Within PET-OMAD-S (machine-learned potential), CaBaSi [Pnma] is found to have a Voigt–Reuss–Hill shear modulus of 18.80 GPa, a Hill-averaged Young's modulus of 47.00 GPa, a Hill-averaged Poisson ratio of 0.250, an isotropic aggregate V<sub>P</sub> of 3.960 km/s, a speed of sound (shear waves, polycrystal) of 2.286 km/s and an elastic Debye temperature θ<sub>D</sub> of 239.0 K. CrPb<sub>2</sub>SbO<sub>6</sub> [C2/m] was studied in DFT (PBEsol), where its Voigt–Reuss–Hill shear modulus equals 67.32 GPa, its Hill-averaged Young's modulus equals 178.1 GPa, its maximum site-projected spin moment equals 2.468 μ_B, its Hill-averaged Poisson ratio equals 0.322, its isotropic aggregate V<sub>P</sub> equals 5.295 km/s and its speed of sound (shear waves, polycrystal) equals 2.711 km/s. Within PET-OMat-S (machine-learned potential), PtNiRh<sub>4</sub>La<sub>2</sub>B<sub>2</sub> [I4/mmm] is found to have a Voigt–Reuss–Hill shear modulus of 55.45 GPa, a Hill-averaged Young's modulus of 149.0 GPa, a highest zone-center phonon frequency of the computed cell of 594.3 cm⁻¹, an E<sub>mix</sub> (ref. LaRh<sub>2</sub>PtB and LaRh<sub>2</sub>NiB, both P4/mmm) of -1.934 meV atom⁻¹, a Hill-averaged Poisson ratio of 0.343 and an isotropic aggregate V<sub>P</sub> of 4.749 km/s. Within DFT (PBEsol), Al<sub>5</sub>GaSb<sub>3</sub>As<sub>3</sub> [P3m1] is found to have a Voigt–Reuss–Hill shear modulus of 31.12 GPa, a Hill-averaged Young's modulus of 79.53 GPa, a c<sub>11</sub> of 103.2 GPa, a c<sub>12</sub> of 42.44 GPa, a c<sub>13</sub> of 29.77 GPa and a c<sub>33</sub> of 127.2 GPa. Within DFT (r2SCAN), BaAgP [P63/mmc] is found to have a Voigt–Reuss–Hill shear modulus of 35.88 GPa, a Hill-averaged Young's modulus of 88.78 GPa, a c<sub>11</sub> of 120.9 GPa, a c<sub>12</sub> of 36.65 GPa and a c<sub>13</sub> of 29.98 GPa. Within PET-OMAD-S (machine-learned potential), Al<sub>6</sub>PAs<sub>4</sub>Sb [Pmm2] is found to have a Voigt–Reuss–Hill shear modulus of 34.83 GPa, a Hill-averaged Young's modulus of 88.90 GPa, a Hill-averaged Poisson ratio of 0.276, a Vickers hardness predicted by an empirical model of 5.259 GPa, an isotropic aggregate V<sub>P</sub> of 5.569 km/s and a speed of sound (shear waves, polycrystal) of 3.096 km/s. Sc<sub>3</sub>SiC [Pm-3m] was studied in MACE-MPA-0 (machine-learned potential), where its Voigt–Reuss–Hill shear modulus equals 81.21 GPa, its Hill-averaged Young's modulus equals 194.6 GPa, its c<sub>11</sub> equals 222.8 GPa, its c<sub>12</sub> equals 49.63 GPa, its c<sub>44</sub> equals 77.80 GPa and its Hill-averaged Poisson ratio equals 0.198. Pd5Al [C2/m] was studied in PET-MAD-S 1.6 (machine-learned potential), where its Voigt–Reuss–Hill shear modulus equals 43.55 GPa, its Hill-averaged Young's modulus equals 120.3 GPa, its Hill-averaged Poisson ratio equals 0.381, its isotropic aggregate V<sub>P</sub> equals 4.628 km/s, its speed of sound (shear waves, polycrystal) equals 2.030 km/s and its elastic Debye temperature θ<sub>D</sub> equals 278.9 K. Within WC, SnCaS<sub>2</sub> [P4/mmm] is found to have a Voigt–Reuss–Hill shear modulus of 33.19 GPa, a Hill-averaged Young's modulus of 84.59 GPa, a Hill-averaged Poisson ratio of 0.274, an isotropic aggregate V<sub>P</sub> of 5.162 km/s, a speed of sound (shear waves, polycrystal) of 2.879 km/s and an elastic Debye temperature θ<sub>D</sub> of 335.1 K. Ca2MgTeO6 [C2/m] was studied in MACE-MPA-0+D3(BJ) (machine-learned potential), where its Voigt–Reuss–Hill shear modulus equals 70.87 GPa, its Hill-averaged Young's modulus equals 181.7 GPa, its Hill-averaged Poisson ratio equals 0.282, its isotropic aggregate V<sub>P</sub> equals 7.123 km/s, its speed of sound (shear waves, polycrystal) equals 3.926 km/s and its elastic Debye temperature θ<sub>D</sub> equals 571.4 K. Within PET-OMAD-S (machine-learned potential), zinc blende mercury(II) telluride is found to have a Voigt–Reuss–Hill shear modulus of 8.70 GPa, a Hill-averaged Young's modulus of 24.23 GPa, a c<sub>11</sub> of 42.45 GPa, a c<sub>12</sub> of 34.89 GPa, a c<sub>44</sub> of 15.05 GPa and a Hill-averaged Poisson ratio of 0.392. When it is measured, the shear modulus is 14.6 GPa (290 K, Hill average from single-crystal stiffnesses), the Young's modulus is 39.4 GPa (290 K, Hill average from single-crystal stiffnesses), the C11 is 54.8 GPa (zincblende, 290 K), the C12 is 38.1 GPa (zincblende, 290 K), the C44 is 21.16 GPa (single crystal, 290 K, ultrasonic) and the Poisson's ratio is 0.344 (isotropic average of measured elastic constants). Within PET-MAD-S 1.6 (machine-learned potential), ZnCd<sub>5</sub>SSe<sub>5</sub> [R3] is found to have a Voigt–Reuss–Hill shear modulus of 16.03 GPa, a Hill-averaged Young's modulus of 43.58 GPa, a c<sub>11</sub> of 75.69 GPa, a c<sub>12</sub> of 42.95 GPa, a c<sub>13</sub> of 35.98 GPa and a c<sub>33</sub> of 83.88 GPa. Within DFT (PBEsol), In2AlGaB2Sb6 [No. 1] is found to have a Voigt–Reuss–Hill shear modulus of 32.85 GPa, a Hill-averaged Young's modulus of 83.03 GPa, a Hill-averaged Poisson ratio of 0.264, a Vickers hardness predicted by an empirical model of 4.960 GPa, an isotropic aggregate V<sub>P</sub> of 4.250 km/s and a speed of sound (shear waves, polycrystal) of 2.407 km/s. Within DFT (PBEsol), AlRhF6 [R-3] is found to have a Voigt–Reuss–Hill shear modulus of 47.43 GPa, a Hill-averaged Young's modulus of 108.4 GPa, a highest zone-center phonon frequency of the computed cell of 649.5 cm⁻¹, an E<sub>mix</sub> (ref. RhF<sub>3</sub> and AlF<sub>3</sub>, both R-3c) of 54.18 meV atom⁻¹, a Hill-averaged Poisson ratio of 0.143 and an isotropic aggregate V<sub>P</sub> of 5.016 km/s. Within MACE-MPA-0 (machine-learned potential), In<sub>2</sub>Rh<sub>3</sub>Ti [P4/mmm] is found to have a Voigt–Reuss–Hill shear modulus of 36.85 GPa, a Hill-averaged Young's modulus of 101.2 GPa, a c<sub>11</sub> of 173.8 GPa, a c<sub>12</sub> of 132.2 GPa, a c<sub>13</sub> of 123.8 GPa and a c<sub>33</sub> of 131.1 GPa. LiAlSe2 [P-4m2] was studied in PET-MAD-S 1.6 (machine-learned potential), where its Voigt–Reuss–Hill shear modulus equals 21.72 GPa, its Hill-averaged Young's modulus equals 55.47 GPa, its c<sub>11</sub> equals 94.27 GPa, its c<sub>12</sub> equals 9.97 GPa, its c<sub>13</sub> equals 26.79 GPa and its c<sub>33</sub> equals 60.33 GPa. Sn3SiO8 [Immm] was studied in PET-OMAD-S (machine-learned potential), where its Voigt–Reuss–Hill shear modulus equals 91.06 GPa, its Hill-averaged Young's modulus equals 237.0 GPa, its Hill-averaged Poisson ratio equals 0.302, its isotropic aggregate V<sub>P</sub> equals 7.069 km/s, its speed of sound (shear waves, polycrystal) equals 3.768 km/s and its elastic Debye temperature θ<sub>D</sub> equals 562.6 K. ordered Ta<sub>0.5</sub>Nb<sub>0.5</sub>As<sub>2</sub> [Cm] was studied in MACE-MPA-0 (machine-learned potential), where its Voigt–Reuss–Hill shear modulus equals 79.67 GPa, its Hill-averaged Young's modulus equals 201.7 GPa, its Hill-averaged Poisson ratio equals 0.266, its isotropic aggregate V<sub>P</sub> equals 5.344 km/s, its speed of sound (shear waves, polycrystal) equals 3.018 km/s and its elastic Debye temperature θ<sub>D</sub> equals 380.3 K. Within PET-OMat-S (machine-learned potential), Ga<sub>2</sub>PdCaGe [I4mm] is found to have a Voigt–Reuss–Hill shear modulus of 25.30 GPa, a Hill-averaged Young's modulus of 67.70 GPa, a c<sub>11</sub> of 87.62 GPa, a c<sub>12</sub> of 45.79 GPa, a c<sub>13</sub> of 65.04 GPa and a c<sub>33</sub> of 125.7 GPa. Au<sub>2</sub>YMg [Fm-3m] was studied in PET-OMAD-S (machine-learned potential), where its Voigt–Reuss–Hill shear modulus equals 23.18 GPa, its Hill-averaged Young's modulus equals 64.12 GPa, its c<sub>11</sub> equals 121.2 GPa, its c<sub>12</sub> equals 76.31 GPa, its c<sub>44</sub> equals 23.68 GPa and its Hill-averaged Poisson ratio equals 0.383. Ba2Nb2O7 [C2/m] was studied in SevenNet-l3i5 (machine-learned potential), where its Voigt–Reuss–Hill shear modulus equals 15.96 GPa, its Hill-averaged Young's modulus equals 43.35 GPa, its Hill-averaged Poisson ratio equals 0.358, its isotropic aggregate V<sub>P</sub> equals 4.216 km/s, its speed of sound (shear waves, polycrystal) equals 1.982 km/s and its elastic Debye temperature θ<sub>D</sub> equals 239.7 K. NbTi<sub>3</sub>N<sub>4</sub> [I4/mmm] was studied in PET-OMAD-S (machine-learned potential), where its Voigt–Reuss–Hill shear modulus equals 152.8 GPa, its Hill-averaged Young's modulus equals 386.4 GPa, its c<sub>11</sub> equals 591.5 GPa, its c<sub>12</sub> equals 116.3 GPa, its c<sub>13</sub> equals 112.9 GPa and its c<sub>33</sub> equals 591.9 GPa. Within SevenNet-l3i5 (machine-learned potential), HgCd<sub>2</sub>ZnS<sub>3</sub>Se [Pm] is found to have a Voigt–Reuss–Hill shear modulus of 15.79 GPa, a Hill-averaged Young's modulus of 43.01 GPa, a highest zone-center phonon frequency of the computed cell of 268.8 cm⁻¹, an E<sub>mix</sub> (ref. Cd<sub>3</sub>HgS<sub>3</sub>Se and Zn<sub>3</sub>HgS<sub>3</sub>Se, both Pm) of 9.825 meV atom⁻¹, a Hill-averaged Poisson ratio of 0.362 and an isotropic aggregate V<sub>P</sub> of 3.688 km/s. Zn<sub>4</sub>AuZr [P6/mmm] was studied in PET-MAD-S 1.6 (machine-learned potential), where its Voigt–Reuss–Hill shear modulus equals 48.33 GPa, its Hill-averaged Young's modulus equals 126.5 GPa, its c<sub>11</sub> equals 186.0 GPa, its c<sub>12</sub> equals 80.14 GPa, its c<sub>13</sub> equals 71.47 GPa and its c<sub>33</sub> equals 176.7 GPa.